First-principles data

| crystal | symmetry | case | observed | method | 589 nm refractive index with excitonic contributions included |
|---|---|---|---|---|---|
| GaAl₃N₄ | C2/m, monoclinic | -3% biaxial strain in the (001) plane, other dimensions held | - | HSE06+BSE | 2.364 |
| Al2B3N5 | R3m | -2.25% biaxial strain in the (0001) plane, other dimensions held | - | HSE06+BSE | 2.132 |
| 2H-SiC | - | +0.75% biaxial strain in the (11-20) plane | unstrained SiC (2H, P63mc): refractive index = 2.6686 (at 500 nm) | HSE06+BSE | 2.741 |
| NaLiMgSe₂ | P3m1, trigonal | on the lattice of NaLiMgS2 | - | HSE06+BSE | 2.405 |
| gahnite (ZnAl₂O₄) | - | -2.25% uniaxial strain along [111], other dimensions held | unstrained ZnAl2O4 (gahnite, Fd-3m): refractive index = 1.78 (at 589 nm) | HSE06+BSE | 1.825 |
| GeSiO4 | Cmmm | at 4 GPa | - | HSE06+BSE | 1.919 |
| CaMg₂N₂ | P-3m1, trigonal | -1.5% uniaxial strain along [0001] | - | HSE06+BSE | 2.530 |
| zinc-blende BP | F-43m | +3% shear strain between [001] and [110] | unstrained BP (F-43m): refractive index = 2.98 (single crystal, Brewster angle at 778 nm) | HSE06+BSE | 3.222 |